1. Tc6CoGe [P-6m2]: isotropic Eliashberg theory in PBEsol superconducting transition temperature from isotropic Eliashberg theory 6.8 K
2. Hg3WF6 [P-31m]: r2SCAN, from the optical spectrum free-carrier plasma frequency ω_p 2.20 eV
3. SrZnSb2 [P4/nmm, #129]: r²SCAN hyperbolic window width ΔE 1.24 eV, metric chroma (C*) 20, L* 62, a* value 3, colour coordinate b* -20, lowest principal plasma energy 0.60 eV
4. PaTc2Si [Fm-3m, #225]: PET-OMat temperature derivative of pressure at constant volume and 300 K from a machine-learned interatomic potential 6.07 MPa/K
5. CsHF2 [Pmn21]: r²SCAN enthalpy of formation -2.4 eV/atom [experiment: CsHF2 (I4/mcm): formation enthalpy = -903.9 kJ/mol (298.15 K)]
6. Th2PdC2 [I4/mmm, #139]: isotropic Eliashberg theory in r2SCAN superconducting transition temperature from isotropic Eliashberg theory 0.0 K
7. indium(II) sulfide [I4/mmm, #139], start: HSE06: G₀W₀@HSE06 minimum direct G0W0 band gap (HSE06 starting point) 1.86 eV, E_g^dir − E_g (HSE06+G0W0) 1.06 eV [experiment: InS (orthorhombic, Pnnm): smallest direct gap = 2.58 eV (single crystal, 10 K, optical absorption)]
8. CaIn2Pb [P4/mmm, #123]: r2SCAN, for the best-conducting or the mean polarisation ħω_p of the lowest plasmon (most conductive polarisation or polarisation average) 11.80 eV